Simulation summary

When EuAl2Si2 (P-3m1) (+0.5% uniaxial strain along [0001]) is calculated with PBE, the total magnetic moment per atom is 1.4 μB per atom. Experimentally, unstrained EuAl2Si2 (P-3m1) has a saturation moment per atom of 1.4 μB (single crystal, in a saturating field, 2 K, SQUID magnetisation).
We ran PBE on FeSi (No. 12) and found that its total magnetic moment per atom is 0.5 μB per atom. Experimentally, FeSi (phase not stated) has a saturation moment per atom of 0.1 μB (5 K, disordered alloy, per Fe atom, magnetisation measurements).
When FeMg₂O₈V₂ (No. 64) is calculated with r2SCAN, the total magnetic moment per atom is 0.3 μB per atom.
When La2RuCuSb4 (P-4m2) (+0.5% biaxial strain in the (100) plane) is calculated with PBE, the total magnetic moment per atom is 0.0 μB per atom.